NiBi2O6 (P4_2/mnm) by PBEsol+DMFT at 600 K → proportion of states on the magnetic ions at that gap's poorer edge 0.00 %
AlAgSeS (Pmm2) by r²SCAN+rVV10 → shear modulus 18 GPa, E-modulus 51 GPa
Ba3Al3N5 (P-1) by G0W0@HSE06 → lowest direct HSE06+G0W0 bandgap 3.45 eV, E_g^dir − E_g (HSE06+G0W0) 0.08 eV
α-V2Zn2O7 by GW (G0W0@HSE06) → computed energy band gap 4.86 eV
Ca5B4SeO14 (P4/mnc) by diffusion Monte Carlo on cohesion (with LDA's fixed nodes) → E_coh (DMC) 5.84 eV atom⁻¹
LiScSi2O6 (C2/c) by r2SCAN → compression modulus 112 GPa [expt.: bulk modulus 111 GPa (clinopyroxene HT-C2/c)]
MnTl2GeTe4 (I-42m) by r²SCAN+rVV10 → formation enthalpy -0.34 eV atom⁻¹
fluorite-type CoSi2 (Fm-3m) by the RPA on formation and cohesion (on r²SCAN's orbitals) (remark: from ferromagnetic hcp Co) → formation energy from exact exchange plus RPA correlation (EXX+RPA) -0.319 eV atom⁻¹ [expt.: formation enthalpy -102.9 kJ/mol, or -0.3555 eV/atom]
FeMn7 (Im-3m) by r2SCAN → compression modulus 92 GPa
CuNb2Si2 (Immm) by r²SCAN+rVV10 → compression modulus 202 GPa
CsBrO4 (I4_1/amd) by r²SCAN+rVV10 → cell volume per atom 19.4 A^3/atom [expt.: volume 20.42 Å³/atom (diffraction)]
BeMg2N2 (I4/mmm) by r2SCAN → magnetic moment per atom 0.00 μB per atom
TiGeO3 (R-3) by r²SCAN+U+rVV10 → formation enthalpy -2.45 eV atom⁻¹
Al6C3N2 (R-3m) by r2SCAN → shear modulus 119 GPa, E-modulus 292 GPa
Al5As3S3 (Pmm2) by r2SCAN → D_calc 3.01 g/cm3, energy above the lowest-energy combination of other phases 25 meV per atom, atomization energy per atom 4.10 eV atom⁻¹
AlTi2Zr (Amm2) by r2SCAN → cell volume per atom 18.2 A^3/atom
CdHg2S3 (Cc), (101) facet by r²SCAN+rVV10 → surface formation energy 0.44 J m⁻²
N2H6AsF5 (Pnn2) by r2SCAN → magnetic moment per atom 0.00 μB per atom
NbErN2 (P6_3/mmc) by r²SCAN+rVV10 → D_calc 10.12 g/cm3, energy above the lowest-energy combination of other phases -46 meV per atom
CF4 (C2/c) by r²SCAN+D4 → cell volume per atom 12.6 A^3/atom [expt.: volume 13.28 Å³/atom (diffraction)]
Ga3Ti10Sb3 (P-62m) by r2SCAN → magnetic moment per atom 0.00 μB per atom
Al2GeTe (I-42d) by r²SCAN+rVV10 → compression modulus 57 GPa
Ti2Zr (P6/mmm), (11-22) facet by r2SCAN → vacuum work function 3.73 eV
NiAs-type BiPt (P6_3/mmc) by r2SCAN → shear modulus 32 GPa, E-modulus 89 GPa